Measurements on unstrained GaAs (F-43m) find a volume of 22.59 Å³/atom (diffraction). We ran Tersoff (force field) on wurtzite GaAs (+0.75% isotropic strain within the (0001) plane) and found that its cell volume per atom is 23 A^3/atom.